- Sn3Pb6Si (R3m): rev-vdW-DF2 volume per atom 39.6 Å^3/atom
- calcite-type CO<sub>3</sub>Sr (R-3c): BLYP volume per atom 15.2 Å^3/atom; vs observed: CO3Sr (Pnma): volume 12.95 Å³/atom (diffraction)